Calculated properties

As measured, bulk GeP (C2/m) has a band gap of 0.9 eV. According to HSE12, a sheet of GeP (space group R3m) (4 layers) has a calculated energy gap of 0.95 eV. According to HSEsol, the (110) La₈Zn surface (space group I4/mmm) (thickness t = 7.5 Å) has a calculated energy gap of 0.00 eV. When YFeO3 (Pnma) is measured, the band gap is 2.6 eV (n-type). According to PBEsol, the (001) surface of orthorhombic YFeO3 (space group Pnma) (7.7 Å film) has a calculated energy gap of 0.00 eV. According to HSE06, the (010) GaAl₄AsSb₄ surface (space group Imm2) (thickness t = 10.7 Å) has a calculated energy gap of 1.20 eV.